First-principles data

Task: estimate the DFT-PBEsol result for Pb2ScTaO6 (space group P4/mmm).
Answer: calculated minimum direct band gap 1.881 eV

Q: What does HSE06@PBE give for ZrSi3O8 (space group No. 42) (uniaxial ε_[001] = -3%, ε_⊥ = 0)?
A: The calculated minimum direct band gap is 6.625 eV.

Task: estimate the HSE06@PBE result for epsilon-MoO3.
Answer: calculated minimum direct band gap 4.276 eV
Experimentally, MoO3 (orthorhombic alpha-MoO3, Pnma) has a smallest direct gap of 3.2 eV (nanostructure, diffuse reflectance spectroscopy).

Task: estimate the PBE+D3(BJ) result for Sr2NBr (space group No. 166) (fixed Ba2NBr cell).
Answer: calculated minimum direct band gap 1.437 eV

Q: What does DFT-PBEsol give for SiC2 (space group P-3m1) (remark: doubtful: the gap is so narrow that the bands may be crossed or inverted)?
A: The calculated minimum direct band gap is 2.020 eV.

Q: What does B3LYP give for CuLu3S3Te2 (space group No. 189)?
A: The calculated minimum direct band gap is 2.688 eV.

Task: estimate the HSEsol result for SnTiCd2O6 (space group No. 146) ((0001) in-plane biaxial strain of +1.6%).
Answer: calculated minimum direct band gap 3.687 eV

Q: What does DFT-PBE give for Al2GaAsSb2 (space group No. 156)?
A: The calculated minimum direct band gap is 0.325 eV.

Q: What does r2SCAN0 give for wurtzite AlN (space group P63mc)?
A: The calculated minimum direct band gap is 6.720 eV.
Experimentally, it has a band gap of 6.2 eV (wurtzite, 298 K).

Task: estimate the DFT (LDA) result for ordered Ga0.5Al0.5Sb (space group No. 160).
Answer: calculated minimum direct band gap 0.289 eV

Q: What does DFT-HSE06 give for Cd3S2Se (space group No. 8)?
A: The calculated minimum direct band gap is 1.853 eV.

Task: estimate the DFT-PBE result for WSnO5 (space group No. 6) (+2.25% (010) biaxial strain, out-of-plane dimension fixed).
Answer: calculated minimum direct band gap 1.459 eV

Q: What does HSE06@PBE give for TaInSr2O6 (space group No. 12) (+3% (100) biaxial strain, out-of-plane dimension fixed)?
A: The calculated minimum direct band gap is 5.090 eV.
Measurements on unstrained TaInSr2O6 (P21/c) find a band gap of 3.84 eV (powder, diffuse reflectance).

Task: estimate the PBEsol+SOC result for vacancy-ordered double perovskite Cs2TeI6.
Answer: calculated minimum direct band gap 1.239 eV

Task: estimate the DFT-HSE06 result for ordered BaHf0.5Ti0.5O3 (space group No. 123) (at 8 GPa).
Answer: calculated minimum direct band gap 3.983 eV

Q: What does DFT-PBEsol give for a 2D form of Sn2TiS3Se3 (uniaxial strain ε_xx = +1%, x ∥ shortest lattice vector) (remark: doubtful: the gap is so narrow that the bands may be crossed or inverted)?
A: The calculated minimum direct band gap is 0.559 eV.

Q: What does mBJ give for ordered Ge0.5Si0.5O2 (space group No. 3) (fixed SnSiO4 cell)?
A: The calculated minimum direct band gap is 6.138 eV.

Task: estimate the DFT-PBEsol result for ordered PbZr0.5Ti0.5O3 (space group No. 160) (uniaxial strain ε = -3% along [0001]).
Answer: calculated minimum direct band gap 2.530 eV

Q: What does DFT-PBE give for AlGaInN3 (space group No. 156) ((0001) in-plane biaxial strain of +1.5%)?
A: The calculated minimum direct band gap is 0.733 eV.

Task: estimate the HSE06@PBE result for ordered Ge0.5Si2.5N4 (space group No. 82) (+2% (110) biaxial strain, out-of-plane dimension fixed).
Answer: calculated minimum direct band gap 5.005 eV

Task: estimate the GW (G0W0@PBE) result for ordered Sc0.5In0.5N (space group No. 156).
Answer: calculated minimum direct band gap 2.121 eV

Task: estimate the GW (G0W0@PBE) result for Li6PBi (space group No. 187) ((0001) in-plane biaxial strain of +0.75%).
Answer: calculated minimum direct band gap 1.782 eV

Task: estimate the DFT-PBEsol result for vacancy-ordered double perovskite K2PtBr6 (space group Fm-3m) (+3% biaxial strain in the (001) plane, other dimensions held).
Answer: calculated minimum direct band gap 0.847 eV

Q: What does HSE06@PBE give for K6ZnTe4 (space group P63mc) (+2% biaxial strain in the (0001) plane)?
A: The calculated minimum direct band gap is 2.160 eV.

Q: What does GW (G0W0@PBE) give for LiNaSe (space group No. 216) (-2.25% (001) biaxial strain, out-of-plane dimension fixed)?
A: The calculated minimum direct band gap is 4.241 eV.

Q: What does GLLB-SC give for MgZnO2 (space group Pm) (+2% biaxial strain in the (010) plane)?
A: The calculated minimum direct band gap is 3.736 eV.
As measured, MgZnO2 (alloy, P63mc) has a band gap of 4.5 eV (film).

Task: estimate the GW (G0W0@LDA) result for β-CsCl.
Answer: calculated minimum direct band gap 7.627 eV
Experiment gives CsCl (Pm-3m) a band gap of 8.2 eV.

Q: What does r2SCAN+rVV10 give for TiSiC2 (space group No. 156)?
A: The calculated minimum direct band gap is 1.366 eV.

Task: estimate the DFT-HSE06 result for MgCaSi (space group No. 62) ((001) in-plane biaxial strain of -0.75%) (remark: doubtful: the step to a band edge, which was taken from another method's bands, may not hold here).
Answer: calculated minimum direct band gap 0.310 eV
As measured, unstrained MgCaSi (Pnma) has a band gap of 0.26 eV (photoemission).

Task: estimate the B3LYP result for HfSc2SrO6 (space group No. 44).
Answer: calculated minimum direct band gap 5.909 eV

Task: estimate the DFT-PBE result for Ta2O5 (space group No. 12) (initially C2/m).
Answer: calculated minimum direct band gap 3.374 eV
In experiments on Ta2O5 (Amm2), the band gap is 4.0 eV (powder, diffuse reflectance).

Q: What does optB88-vdW give for HfZrO4 (space group P-4m2) (+0.8% uniaxial strain along [001])?
A: The calculated minimum direct band gap is 4.324 eV.